First-principles data

[HISS] Hf2ZrS2Se4, neutral S-on-Se antisite (next to 2 Hf and 1 Zr) in a sheet, 27-atom cell: theoretical max. energy gap near E_F = 1.905 eV, theoretical occupied-unoccupied gap = 1.905 eV
[hybrid DFT (HSE06)] silver dichromate (C2/m), substitutional niobium on the chromium site (Nb(Cr)), 1 in 6 (remark: doubtful: the cells may be in different spin or electronic states, so their differences needn't come from the stated change): theoretical max. energy gap near E_F = 1.673 eV, theoretical occupied-unoccupied gap = 0.000 eV
[RS-DDH] I6 In2 Na1 Y1 (R3), neutral iodine vacancy (V(I)) (site 1 of 2), 30-atom cell: theoretical max. energy gap near E_F = 1.574 eV, theoretical occupied-unoccupied gap = 1.273 eV, total spin moment m_s of the cell = 1 μ_B, maximum site-projected spin moment = 0.140 μ_B
[rSCAN] As1 B4 P3 (P3m1): theoretical max. energy gap near E_F = 1.179 eV, theoretical occupied-unoccupied gap = 1.179 eV
[r2SCAN+rVV10] Mg2Pb5Se7 (P-1), neutral Se vacancy (site 4 of 4), 28-atom cell: theoretical max. energy gap near E_F = 0.477 eV, theoretical occupied-unoccupied gap = 0.477 eV
[hybrid DFT (HSE06)] Au1 O8 Rb1 S2 (P-1), neutral interstitial hydrogen atom (H(i)), 36-atom cell: theoretical max. energy gap near E_F = 2.450 eV, theoretical occupied-unoccupied gap = 2.260 eV, total spin moment m_s of the cell = 1 μ_B, maximum site-projected spin moment = 0.563 μ_B
[hybrid DFT (HSE06)] Ga5 In1 P6 (Pm), neutral interstitial lithium atom (Li(i)), 24-atom cell: theoretical max. energy gap near E_F = 1.999 eV, theoretical occupied-unoccupied gap = 0.000 eV
[hybrid DFT (HSE06)] alpha-tungsten trioxide (P4/nmm): theoretical max. energy gap near E_F = 1.687 eV, theoretical occupied-unoccupied gap = 1.687 eV; vs measured: WO3 (P21/c): band gap = 2.7 eV (indirect)
[hybrid DFT (HSE06)] Lu2O2Se (P63/mmc): theoretical max. energy gap near E_F = 2.983 eV, theoretical occupied-unoccupied gap = 2.983 eV
[r2SCAN50] TaNb3N4 (Amm2), Bi substituting for Nb (site 2 of 3), 1 in 9 (remark: doubtful: the k-mesh, or the interpolation on it, may be too coarse): theoretical max. energy gap near E_F = 1.396 eV, theoretical occupied-unoccupied gap = 1.396 eV
[DFT (r2SCAN)] ordered BiSbS1.5Se1.5, nanosheet: theoretical max. energy gap near E_F = 1.246 eV, theoretical occupied-unoccupied gap = 1.246 eV
[DSH] Ra1 S3 Sr2 (P-3m1): theoretical max. energy gap near E_F = 4.122 eV, theoretical occupied-unoccupied gap = 4.122 eV
[TASK] tetragonal silver gallium sulfide: theoretical max. energy gap near E_F = 2.359 eV, theoretical occupied-unoccupied gap = 2.359 eV; vs measured: band gap = 2.55 eV (chalcopyrite)
[hybrid DFT (HSE06)] ordered GaP0.625As0.375 (R3m), neutral phosphorus vacancy (V(P)) (site 2 of 5), 48-atom cell: theoretical max. energy gap near E_F = 0.372 eV, theoretical occupied-unoccupied gap = 0.000 eV
[DFT (PBEsol)] Gd2 O4 Sr1 (Fd-3m), neutral gadolinium antisite on the strontium site (Gd(Sr)), 28-atom cell: theoretical max. energy gap near E_F = 2.882 eV, theoretical occupied-unoccupied gap = 0.000 eV
[HISS] kesterite CZTSe (remark: doubtful): theoretical max. energy gap near E_F = 1.414 eV; vs measured: band gap = 1.0 eV (tetragonal)
[PBE0] YScO3 (R3), La substituting for Sc (site 2 of 2), 1 in 8: theoretical max. energy gap near E_F = 6.729 eV, theoretical occupied-unoccupied gap = 6.729 eV; vs measured: YScO3 (amorphous): band gap = 6.0 eV (film)
[DFT (PBEsol)] ordered Mg0.5Zn1.5SnO4 (Imm2), substitutional gallium on the zinc site (Ga(Zn)) (6-fold site), 1 in 6: theoretical max. energy gap near E_F = 0.913 eV, theoretical occupied-unoccupied gap = 0.000 eV
[r2SCAN+rVV10+SOC] Br6 Ge2 Pb1 (R-3m), neutral germanium interstitial (Ge(i)), 36-atom cell: theoretical max. energy gap near E_F = 1.173 eV, theoretical occupied-unoccupied gap = 0.678 eV
[PBEsol+D3(BJ)] wurtzite gallium phosphide, substitutional aluminum on the gallium site (Al(Ga)), 1 in 24: theoretical max. energy gap near E_F = 1.355 eV, theoretical occupied-unoccupied gap = 1.355 eV; vs measured: GaP (P63mc): band gap = 2.19 eV (nanostructure, film, 10 K, photoluminescence excitation)
[HSE12s+SOC] Cd4 K1 P3 (R-3m): theoretical max. energy gap near E_F = 0.640 eV, theoretical occupied-unoccupied gap = 0.640 eV
[DD-RSH-CAM] Sc2PbHfO6 (R3), Cd substituting for Sc (site 2 of 2), 1 in 8: theoretical max. energy gap near E_F = 2.705 eV, theoretical occupied-unoccupied gap = 1.840 eV, total spin moment m_s of the cell = 1 μ_B, maximum site-projected spin moment = 0.206 μ_B
[DFT (r2SCAN)] AgTlGeF6 (F-43m): theoretical max. energy gap near E_F = 3.618 eV, theoretical occupied-unoccupied gap = 3.618 eV
[r2SCAN+rVV10] ordered Pb2CdSe2.5Te0.5 (P-3m1): theoretical max. energy gap near E_F = 0.516 eV, theoretical occupied-unoccupied gap = 0.516 eV
[hybrid DFT (HSE06)] wurtsalt ZnZrN2, substitutional phosphorus on the nitrogen site (P(N)) (6-fold site), 1 in 18: theoretical max. energy gap near E_F = 2.769 eV, theoretical occupied-unoccupied gap = 2.769 eV
[WC] ordered Ga0.375Al0.625P (R3m), neutral gallium vacancy (V(Ga)) (site 3 of 3), 48-atom cell (remark: doubtful: the moment doesn't fit the electron count, so bands are partly filled on this k-mesh): theoretical max. energy gap near E_F = 0.748 eV, theoretical occupied-unoccupied gap = 0.000 eV
[r2SCAN50] NaYP2S6 (P-1), neutral S vacancy (site 3 of 6), 40-atom cell: theoretical max. energy gap near E_F = 5.973 eV, theoretical occupied-unoccupied gap = 5.973 eV
[hybrid DFT (HSE06)] HgZnTe2 (P2), In substituting for Hg (site 1 of 2), 1 in 6: theoretical max. energy gap near E_F = 0.796 eV, theoretical occupied-unoccupied gap = 0.000 eV
[hybrid DFT (HSE06)] barium zincate (Cmcm), neutral interstitial lithium atom (Li(i)), 32-atom cell: theoretical max. energy gap near E_F = 3.785 eV, theoretical occupied-unoccupied gap = 0.000 eV
[HSE03] Cd3 Mg1 O6 Zn2 (R3), neutral cadmium vacancy (V(Cd)), 24-atom cell: theoretical max. energy gap near E_F = 0.678 eV, theoretical occupied-unoccupied gap = 0.045 eV, total spin moment m_s of the cell = 2 μ_B, maximum site-projected spin moment = 0.632 μ_B
[hybrid DFT (HSE06)] Au1 C12 Mg7 (P1), middle pair: theoretical max. energy gap near E_F = 0.928 eV, theoretical occupied-unoccupied gap = 0.928 eV
[HSE06+D3(BJ)] SnSSe (P63mc): theoretical max. energy gap near E_F = 1.505 eV, theoretical occupied-unoccupied gap = 1.505 eV; vs measured: SnSSe (alloy, P-3m1): band gap = 1.59 eV (nanostructure, diffuse reflectance)